Calculated properties

Compound	Symmetry	System	Functional	Remark	Result	experiment
CaPdF₆	R3̄	-	r²SCAN	-	calculated density 3.80 g/cm3; energy relative to the most stable decomposition products -84 meV/atom; cohesive energy 3.96 eV per atom	density = 3.8 g/cm³ (LiSbF6 type, direct density measurement)
NaNO₂	Pmmn	-	r²SCAN	-	formation energy per atom -0.9 eV per atom	NaNO2 (Imm2): formation enthalpy = -85.9 kcal/mol (298 K)
CaCoSi₂O₆	C2/c	-	GGA-PBE	-	magnetic moment 0.0 μ_B/atom	-
PbMn₄Fe₃O₁₂	Im3̄	-	r²SCAN	-	volume per atom 10 Å³/atom	-
Zr₄CoAl₂	Cmmm	-	r²SCAN	-	formation energy per atom -0.3 eV per atom	-
CsCoBr₃	P6₃/mmc	-	r2SCAN+U	-	volume per atom 32 Å³/atom	-
NaV₂F₅	Imm2	-	r2SCAN+U	-	formation energy per atom -3.0 eV per atom	-
Na₂O₂	Immm	-	G0W0 with the Bethe-Salpeter equation (from r2SCAN)	estimated for the indirect exciton, with the direct one at 3.65 eV	computed Eg^opt (G0W0+BSE) 3.36 eV	-
TaVCoB5	Cmcm	pair: Ta V	a learned potential	-	energy cost of the most favorable two-atom site exchange (ML potential) -0.36 eV; E(lowest other small-cell ordering) − E(this ordering) by MLIP -24 meV/atom	-
CsBa2Br5	I4/mcm	-	HSE06	-	computed Eg 5.3 eV	-
MgAl₂S₄	R3m	-	HSE06	-	computed minimum direct band gap 2.00 eV	MgAl2S4 (Pnma): band gap = 4.14 eV (single crystal, 300 K, optical energy gap)
Cs2VAs2	Ibam	-	r²SCAN	-	computed Eg 0.2 eV	-
Y₂MnFeO₆	P2₁/c	-	r²SCAN	the magnetic order is undecided	largest atom-resolved magnetic moment 3.76 Bohr magnetons; magnetisation μ0M 0.10 T; Fermi-level spin polarization magnitude 100 %; energy of the lowest non-ferromagnetic order relative to the ferromagnetic state -134.3 meV per magnetic atom	-
RbAuS	P2₁/m	-	r2SCAN+rVV10	-	formation energy per atom -0.8 eV per atom	-
K₇Sb₆S₁₃	R3̄	-	a learned potential, which relaxed it where DFT didn't	-	volume after relaxation with a machine-learning potential only 26.16 Å³/atom; E_form (relaxed and evaluated with an ML potential) -0.808 eV per atom; ML-potential energy above competing phases at the potential's own optimised structure 74 meV/atom	-
BiCuSCl₂	Cmcm	-	HSE06+D3	-	computed Eg 1.7 eV	band gap = 1.25 eV (orthorhombic Cmcm, powder, UV-vis-NIR diffuse reflectance)
Li₄Fe₅MoO₁₀	P1̄	-	r2SCAN+U	-	formation energy per atom -1.8 eV per atom	-
Ti₃TaS₂	P4mm	-	r2SCAN+rVV10	-	formation energy per atom -1.0 eV per atom	-
TlAg₂O₃	C2/m	-	r²SCAN	-	magnetic moment 0.0 μ_B/atom	-
Mg2ZnP2	P3m1	-	r2SCAN+rVV10	-	formation energy per atom -0.6 eV per atom	-
Mn₂Cu₃Al	P6₃/mmc	-	r²SCAN	-	calculated density 6.84 g/cm3; cohesive energy 3.81 eV per atom; electronic density of states at the Fermi level N(EF) 0.19 per eV per atom	-
LuRhI	P3̄m1	-	r2SCAN+rVV10	-	magnetic moment 0.0 μ_B/atom	-
RbTiBr3	P63/mmc	-	r2SCAN+rVV10	-	volume per atom 30 Å³/atom	-
ThP₇	P2₁2₁2₁	-	r²SCAN	-	modulus of rigidity (G) 46 GPa; E 117 GPa	-